Computed values

GGA-PBEsol predicts that PdNi in R-3m has a total magnetic moment per atom of 0.54 μ_B/atom.
In experiments on LiFePO4 (Pnma), the saturation moment per atom is 0.6286 μB (orthorhombic olivine, single crystal, in a saturating field, 5 K, pulsed-field magnetization). r²SCAN gives triphylite (lithium iron phosphate) (remark: not the ground state) a total magnetic moment per atom of 0.57 μ_B/atom.
DFT-LDA predicts that FePb$_2$N$_2$ in No. 139 has a total magnetic moment per atom of 0.64 μ_B/atom.
GGA-PBEsol predicts that Zn$_2$MnMg$_3$O$_6$ in No. 156 (remark: not the ground state) has a total magnetic moment per atom of 0.41 μ_B/atom.
WC gives layered perovskite VSr$_2$O$_4$ a total magnetic moment per atom of 0.12 μ_B/atom.
MS2 gives NbVBa$_2$O$_6$ in No. 123 (ε_[001] = -0.75%, uniaxial) a total magnetic moment per atom of 0.18 μ_B/atom.
GGA-PBE gives Ga$_4$FeAgSe$_8$ in No. 5 a total magnetic moment per atom of 0.29 μ_B/atom.
r²SCAN predicts that VWTi$_2$O$_8$ in No. 65 (remark: not the ground state) has a total magnetic moment per atom of 0.25 μ_B/atom.
GGA-PBEsol predicts that TiCrCN in No. 123 (remark: not the ground state) has a total magnetic moment per atom of 0.49 μ_B/atom.
GGA-PBEsol gives CuCo in No. 12 a total magnetic moment per atom of 0.77 μ_B/atom.
GGA-PBEsol gives Co$_4$MoTi in No. 166 a total magnetic moment per atom of 0.23 μ_B/atom.
GGA-PBEsol predicts that Co$_6$FeMn in No. 123 (remark: doubtful) has a total magnetic moment per atom of 1.47 μ_B/atom.